Compound & Symmetry & System & Method & Result & experiment \\
\hline
C1 N2 V2 W1 & P3m1, #156 & - & DFT (r2SCAN) & elastic tensor component C33 912.9 GPa; elastic tensor component C44 258.9 GPa; intraband plasma frequency ω_p (isotropic average) 1.841 eV; intraband plasma energy for polarisation parallel to the basal plane 2.108 eV; ħω_p,c 1.133 eV; directionally averaged resistivity–mean free path product 37.94 10⁻¹⁶ Ω m² & - \\
wurtzite aluminum nitride & P63mc, #186 & - & PBEsol on HSE06 bands + SOC & basal-plane hole mobility at 300 K 26.50 cm² V⁻¹ s⁻¹; out-of-plane (c-axis) hole mobility at 300 K 153.4 cm² V⁻¹ s⁻¹; longitudinal hole mobility μ_h (along the stress, T = 300 K) 26.50 cm² V⁻¹ s⁻¹; average hole mobility perpendicular to the stress at 300 K 89.93 cm² V⁻¹ s⁻¹ & hole mobility = 14 cm²/(V s) (298 K) \\
niobium arsenide & P-6m2, #187 & - & DFT (LDA) & bulk elastic modulus 183 GPa & NbAs (tetragonal, I41md): bulk modulus = 179.6 GPa (powder, 300 K, high-pressure XRD) \\
NaCl-type barium selenide & - & at 6 GPa & HSE06@PBE & computed E_g^dir 2.601 eV & BaSe (NaCl type, Fm-3m) at ambient pressure: smallest direct gap = 3.66 eV (single crystal, 2 K, direct gap at X point) \\
SnO2 & P-3m1 & - & GW (G0W0@PBE) & computed E_g^dir 3.269 eV & SnO2 (P42/mnm): band gap = 3.47 eV (298 K) \\
tungsten molybdenum germanide (WMoGe) & P3m1, #156 & - & DFT (PBEsol) & mass density 12.66 g/cm3; average nearest-neighbor distance 2.678 Å; lattice constant a 2.898 Å; lattice constant c 6.352 Å; ⟨d⟩ from the Ge site to its 6 NNs 2.682 Å & - \\
ordered CdTe0.75Se0.25 & Cm, #8 & - & PET-OMAD-S (machine-learned potential) & speed of sound (shear waves, polycrystal) 1.505 km/s; θ_D from elastic constants 157.8 K & - \\
YNi2B2C & I4/mmm & -2% biaxial strain in the (001) plane & DFT (PBEsol) & electron-phonon resistivity at 300 K 32 uOhm cm & unstrained YNi2B2C (I4/mmm): resistivity = 36 μΩ cm (single crystal, 300 K) \\